| Compound | Space group | expt. | Method | Remark | Result |
|---|---|---|---|---|---|
| Mg2Hg2S3Se | R3m | - | DFT (PBEsol) | - | vt (polycrystal) 1.758 km s⁻¹; Debye temperature from elastic constants 202.1 K |
| hexagonal Cu3Fe2Ge | P6_3/mmc | - | rev-vdW-DF2 | doubtful: it includes the strain energy of another functional's geometry | formation energy 0.18 eV atom⁻¹ |
| tetragonal TiSrO3 | P4mm | TiSrO3 (Pm-3m): volume 11.85 Å³/atom (diffraction) | rigid-ion Morse (force field) | doubtful | volume per atom 12.1 Å3/atom |
| tetragonal GaHg2LiSe4 | I-4 | - | WC | - | volume per atom 26.0 Å3/atom |